HSE12s predicts that Au substituting for Nb in Nb2GaC MAX phase (P63/mmc) (6.25% Au) has a density of states within about 0.4 eV of the Fermi level of 0.330 states/eV per atom. PBEsol gives a neutral nickel vacancy (VNi) (site 2 of 4) in Ca3LaNi8 (R3m, rhombohedral) (36-atom cell) a density of states within about 0.4 eV of the Fermi level of 0.766 states/eV per atom. optB88-vdW gives padmaite (PdBiSe) a density of states within about 0.4 eV of the Fermi level of 0.416 states/eV per atom. PBEsol gives Ti5Se4 (I4/m, tetragonal) a density of states within about 0.4 eV of the Fermi level of 0.742 states/eV per atom. HSE06+D3(BJ) predicts that titanium-site zirconium (ZrTi) (next to 3 Se and 3 Te) in Ti2Pd3Te8Se2 (P3m1, trigonal) (1 in 6) has a density of states within about 0.4 eV of the Fermi level of 0.410 states/eV per atom. r²SCAN gives C1b MnRhSb a density of states within about 0.4 eV of the Fermi level of 0.587 states/eV per atom, a spin polarisation near the Fermi level of 2.73 % and a largest spin moment on one atom of 4.029 μB. PBEsol gives a neutral indium vacancy (VIn) in Mg2TiRh4In (P4/mmm, tetragonal) (32-atom cell) a density of states within about 0.4 eV of the Fermi level of 0.409 states/eV per atom. PBEsol gives gallium-site zinc (ZnGa) in Ti2MnIr2CuGa2 (P-4m2, tetragonal) (1 in 8) a density of states within about 0.4 eV of the Fermi level of 0.422 states/eV per atom. MGGAC predicts that tetragonal spinel MnV2O4 (I4_1/amd, tetragonal) (remark: not the ground state) has a density of states within about 0.4 eV of the Fermi level of 0.535 states/eV per atom, a spin polarisation near the Fermi level of 99.95 % and a largest spin moment on one atom of 4.474 μB. Experiment gives MnV2O4 (Fd-3m) an ordered moment of 4.2 μB (for Mn, roughly, at 5 K, by neutron diffraction, on a powder). vdW-DF3-opt1 gives silver-site palladium (PdAg) in Ni4AgIn (F-43m, cubic) (1 in 4) (remark: not the ground state; doubtful) a density of states within about 0.4 eV of the Fermi level of 1.022 states/eV per atom. HSE06 predicts that a neutral Ag interstitial in Ba2MgAg2 (P4/mbm) (30-atom cell) has a density of states within about 0.4 eV of the Fermi level of 0.595 states/eV per atom. r²SCAN+rVV10 predicts that Li substituting for Cu in Rh3CuAl4 (Pmmm) (1 in 4) has a density of states within about 0.4 eV of the Fermi level of 0.334 states/eV per atom. MS1 gives an ultrathin sheet of SnGeTe3 (remark: doubtful: the average over energy may be far from the value at the Fermi level itself, and can even change the other way) a density of states within about 0.4 eV of the Fermi level of 0.384 states/eV per atom. r²SCAN+SOC predicts that neutral interstitial boron (B_{i}) in Sc2HfB6 (P6/mmm, hexagonal) (27-atom cell) has a density of states within about 0.4 eV of the Fermi level of 0.174 states/eV per atom. PBEsol predicts that Li substituting for Si in YSi2 (P6/mmm) (1 in 16) has a density of states within about 0.4 eV of the Fermi level of 0.455 states/eV per atom. HSE06 predicts that HfZrGe2As2 (P4mm) has a density of states within about 0.4 eV of the Fermi level of 0.262 states/eV per atom. r²SCAN+D3(BJ)-ATM predicts that HfTiIrAl8 (I4/mmm, tetragonal) has a density of states within about 0.4 eV of the Fermi level of 0.385 states/eV per atom and an energy of mixing from Hf2IrAl8 and Ti2IrAl8 in the P4/mmm structure of 4.805 meV/atom. HSE06 predicts that hafnium-site cadmium (CdHf) in HfNi2Si2 (I4/mmm, tetragonal) (1 in 5) has a density of states within about 0.4 eV of the Fermi level of 0.343 states/eV per atom. optB88-vdW gives HfTaTi2Se8 (Cm, monoclinic) a density of states within about 0.4 eV of the Fermi level of 0.409 states/eV per atom. LDA gives a neutral arsenic vacancy (VAs) in InGa2N2As (Imm2, orthorhombic) (30-atom cell) a density of states within about 0.4 eV of the Fermi level of 0.117 states/eV per atom. HSE06 gives a neutral magnesium-on-antimony antisite (MgSb) in Mg2Pt5Sb (Pbam, orthorhombic) (32-atom cell) a density of states within about 0.4 eV of the Fermi level of 0.192 states/eV per atom. HSE06 predicts that titanium-site vanadium (site 3 of 3) in TiWCN (P3, trigonal) (1 in 9) has a density of states within about 0.4 eV of the Fermi level of 0.260 states/eV per atom. PBEsol predicts that aluminum-site tin (SnAl) in GaAl2C (P6_3/mmc, hexagonal) (1 in 36) has a density of states within about 0.4 eV of the Fermi level of 0.229 states/eV per atom. PBEsol predicts that Zn substituting for Cu in MgScCu2 (P4/mmm) (1 in 16) has a density of states within about 0.4 eV of the Fermi level of 0.531 states/eV per atom.